First-principles data

Within DFT (r2SCAN), CuGeTi (I4/mmm) is found to have a modulus of elasticity in shear of 82 GPa and an elastic modulus of 208 GPa.
ordered Ba0.5Sr0.5F2 (P4/mmm) was studied in DFT (r2SCAN), where its average volume per atom equals 17.9 Å³/atom.
Ni3PtO8 (P4332) was studied in r2SCAN+U, where its total magnetic moment per atom equals 0.00 μ_B/atom.
CoRe3Si4 (R3) was studied in DFT (r2SCAN), where its theoretical density equals 11.67 g/cc, its energy relative to competing phases equals 61 meV atom⁻¹, its cohesive energy per atom equals 6.07 eV per atom and its density of states at the Fermi level equals 0.44 per eV per atom.
Within DFT (PBEsol), HfSiV (Pnma) is found to have a calculated E_gap of 0.00 eV.
F15H15Mg5O16Zn11 (P1) was studied in DFT (r2SCAN), where its average volume per atom equals 9.1 Å³/atom.
The (100) surface of Mg3V2O8 (P4332) was studied in DFT (r2SCAN), where its specific surface energy equals 0.97 J m-2.
Within hybrid DFT (HSE06), zircon-type tantalum borate is found to have an average volume per atom of 8.8 Å³/atom. Experimentally, it has a volume of 8.82 Å³/atom (diffraction).
A neutral missing Se atom (v(Se)) in AsCdLaSe (P3m1) (Se-rich) was studied in r2SCAN+rVV10, where its defect formation enthalpy ΔHf equals 3.79 eV.
Ni14SiTi (Amm2) was studied in DFT (r2SCAN), where its bulk modulus equals 209 GPa.
The (001) surface of BiNbO4 (P-1) was studied in the study of adsorption in HSE06 (starting from r2SCAN's structures), where its adsorption energy E_ads of CO calculated with the HSE06 hybrid functional equals -0.03 eV.
Within DFT (r2SCAN), Sc2WO6 (P321) is found to have a self-trapping energy EST of a hole of 0.87 eV and a position of the hole polaron level relative to the valence band edge of 2.21 eV.